DFT results

chalcopyrite CdSnAs2 in I-42d | r²SCAN+D3(BJ) (remark: doubtful: it includes the strain energy of another functional's geometry) | E$_f$: -0.18 eV/atom; vs experiment: formation enthalpy = -60.7 kJ/mol
rhombohedral Pt$_2$KS$_3$ in R$\bar{3}$m, neutral Pt-on-S antisite defect, supercell size: 24 atoms, reference: pure elements | WC (remark: doubtful: it includes the strain energy of another functional's geometry) | formation energy: 3.22 eV
hexagonal AlBaSi in P$\bar{6}$m2, substitutional Ca impurity at the Ba site, 1 out of 8 | DFT (r2SCAN) | unit-cell edge length a: 4.290 angstrom | unit cell dimension c: 5.125 angstrom | average distance from the dopant site to its 12 nearest neighbors: 3.507 angstrom | relative variation of the volume per atom: -2.260 %
orthorhombic SnGeTiSiO$_8$ in Imm2, substitutional N impurity at the O site (next to 1 Ge, 1 Si and 1 Ti), 1 out of 24 | MACE-MPA-0 (machine-learned potential) | substitution energy E$_{sub}$: 4.40 eV
PdNiSi2 in P21/m | DFT-PBE | near-Fermi-level density of states (DOS, window half-width ≈ 0.2 eV): 0.303 states/eV per atom
zinc-blende InSb in F-43m, (110) surface, 7.0 Å film | DFT-PBEsol (remark: doubtful: it includes the strain energy of another functional's geometry) | E$_{surf}$: 0.45 J m⁻²
rhombohedral ordered Mg$_{0.4}$Zn$_{0.6}$O in R3m | MACE-MPA-0 (machine-learned potential) | K$_0$: 124 GPa
K3SbO4 in P2/c | DFT-PBEsol | mean atomic volume: 16.2 Å³ per atom
vacancy-ordered double perovskite caesium hexachloroplumbate(IV) in Fm$\bar{3}$m, (110) slab, 7.7 Å slab | DFT-PBEsol | electron affinity: 5.67 eV
trigonal ZnMg$_4$CdSe$_6$ in P3m1 | DFT (LDA) | calculated VBM–CBM gap: 1.43 eV
matlockite-type BaFI in P4/nmm, (100) slab, 6.9 Å slab | DFT-PBEsol | ionization potential (IP): 4.83 eV
tetragonal Al$_2$NiRu in P4/mmm, (110) slab, 6.3 Å slab | DFT-PBEsol | E$_{surf}$: 2.19 J m⁻²
hexagonal Re$_2$C in P6$_3$/mmc, substitutional Ag impurity at the Re site, 1 out of 16 | DFT (LDA) (remark: doubtful: it includes the strain energy of another functional's geometry) | substitution energy E$_{sub}$: 4.49 eV
B1 yttrium monoselenide | DFT-PBE | near-Fermi-level density of states (DOS, window half-width ≈ 0.4 eV): 0.523 states/eV per atom
LaYTa2O8 in Cm | DFT-PBE | enthalpy of mixing ΔH$_{mix}$ from the C2/m end members LaTaO$_4$ and YTaO$_4$: 13.07 meV/atom
monoclinic BiSb$_3$SeTe$_5$ in Cm, (010) slab, 6.4 Å slab | PBE+D4 | vacuum work function: 4.62 eV
orthorhombic Ti$_3$WO$_8$ in Cmmm, neutral O vacancy defect (site 2 of 3), simulation box of 24 atoms | DFT (LDA) (remark: doubtful) | near-Fermi-level density of states (DOS, window half-width ≈ 0.4 eV): 0.500 states/eV per atom
rhombohedral ordered Sn$_{0.75}$Si$_{0.25}$O$_2$ in R$\bar{3}$, substitutional N impurity at the O site (next to 3 Sn), 1 out of 16 | optB88-vdW | total magnetic moment per cell: 1 Bohr magnetons | largest atomic spin magnetic moment: 0.533 Bohr magnetons
HfZrBr4Cl4 in P2 | DFT (r2SCAN) (remark: doubtful: it includes the strain energy of another functional's geometry) | E$_f$: -1.94 eV/atom
monoclinic Ni$_4$Pd$_2$Fe in C2/m, (100) slab, 4.2 Å slab | DFT-PBEsol | E$_{surf}$: 2.20 J m⁻²
monoclinic ReMo$_4$ in C2/m, (100) slab, 6.4 Å slab | DFT-PBEsol | mean nearest-neighbour distance: 2.576 angstrom | slab thickness d between the centres of the outermost atoms: 4.793 angstrom | shortest nearest-neighbor distance: 2.536 angstrom
HfSnO4 in Cmmm | DFT-PBEsol | E$_f$: -2.63 eV/atom
gold | DFT-PBE | mean atomic volume: 18.2 Å³ per atom; vs experiment: volume = 16.88 Å³/atom (293 K, diffraction)
monoclinic AgKSiO$_3$ in C2/c, (001) slab, 10.0 Å slab | PBE+D3(BJ) (remark: doubtful: it includes the strain energy of another functional's geometry) | E$_{surf}$: 0.07 J m⁻²